Calculated properties

[PET-OMAD-S+D3(BJ) (machine-learned potential)] Al₄GaP₅ [I4̄, no. 82]: formation energy = -0.48 eV/atom
[PET-OMat-S (machine-learned potential)] CuSnBi [F-43m]: shear modulus (Hill average) = 5.90 GPa, Young's modulus (Hill average) = 17.11 GPa, elastic constant C11 = 92.35 GPa, elastic constant C12 = 38.25 GPa, elastic constant C44 = 0.44 GPa, Poisson's ratio (Hill average) = 0.449
[PET-OMat-S (machine-learned potential)] NbSi₆Ta₂ [C222, no. 21]: formation energy = -0.49 eV/atom
[PET-OMat-S (machine-learned potential)] BiGaInN [Pm, no. 6]: shear modulus (Hill average) = 21.55 GPa, Young's modulus (Hill average) = 55.46 GPa, Poisson's ratio (Hill average) = 0.287, longitudinal speed of sound in a polycrystal = 3.098 km/s, transverse speed of sound in a polycrystal = 1.694 km/s, elastic Debye temperature = 199.1 K
[HSE] PtS [P42/m], +0.75% biaxial strain in the (001) plane (remark: without LO-TO splitting): highest zone-center phonon = 449 cm-1
[r²SCAN] Ru₃Si₄W [R3, no. 146], on the lattice of WRu3Ge4: mean distance to the nearest neighbour = 2.416 Å, mean distance from the Si site to its 13 nearest neighbours = 2.817 Å
[GGA-PBEsol] Zr3W [Pm-3n]: volume = 19.9 Å³/atom
[r²SCAN] AlMg₂Sc [P4/mmm, no. 123]: volume = 20.5 Å³/atom
[rigid-ion Morse (force field)] Co₂MgO₆Sr₃ [C2, no. 5] (remark: not the ground state): transverse speed of sound in a polycrystal = 2.250 km/s, elastic Debye temperature = 301.7 K
[HSE] Br₂ITl [C2/m, no. 12]: calculated band gap = 2.48 eV
[r²SCAN] NiO₆Zn₅ [C2/m, no. 12]: volume = 9.6 Å³/atom
[GGA-PBEsol] Ca₃Ga₂O₆ [I4/mmm, no. 139], at 9 GPa (remark: doubtful: two programs disagree under PBEsol): birefringence (extraordinary less ordinary index) = -0.037
[HSE] KPZn [P6₃/mmc, no. 194], on the lattice of RbZnP: calculated smallest direct gap = 1.193 eV
[r²SCAN] Li2O [Fm-3m] (remark: without LO-TO splitting): highest zone-center phonon = 546 cm-1 [lab value: highest zone-centre phonon = 520 cm⁻¹ (antifluorite, powder, Raman spectroscopy)]
[r²SCAN] AgCu₃Ta₆ [Amm2, no. 38]: formation energy = 0.09 eV/atom
[r²SCAN] AuI₄K₅ [I4/mmm, no. 139]: electron effective mass = 0.66 m_e
[GGA-PBEsol] MgZn2WO6 [R3]: bulk modulus = 152 GPa
[GGA-PBEsol] As₃Ga₂In₄P₃ [P3m1, no. 156], at 3 GPa: lowest optical phonon at the zone centre (negative if imaginary) = 28.50 cm⁻¹
[r²SCAN] BiCu₄Pd [F4̄3m, no. 216]: density = 10.91 g/cm³, mean distance to the nearest neighbour = 2.613 Å, lattice constant a = 7.026 Å, mean distance from the Bi site to its 16 nearest neighbours = 2.947 Å
[rev-vdW-DF2] orthorhombic BCr, +1.2% shear strain between [100] and [010]: density of states within about 0.2 eV of the Fermi level = 0.684 states/eV per atom, mean Fermi velocity = 3.309 10⁵ m/s, energy relative to the unstrained cell = 0.806 meV/atom, shear stress = 2.608 GPa
[PET-OMat-S (machine-learned potential)] IrNiSn₄ [P4/mmm, no. 123]: shear modulus (Hill average) = 34.29 GPa, Young's modulus (Hill average) = 91.25 GPa, elastic constant C11 = 130.9 GPa, elastic constant C12 = 74.61 GPa, elastic constant C13 = 62.29 GPa, elastic constant C33 = 148.1 GPa
[GGA-PBEsol] AuCuIn₂Te₄ [I4̄, no. 82]: bulk modulus = 51 GPa
[LDA] Ag2WSe4 [I-42m]: electron effective mass = 0.46 m_e
[LDA] CdAs2 [I4122], -1.6% uniaxial strain along [001]: lowest optical phonon at the zone centre (negative if imaginary) = 47.76 cm⁻¹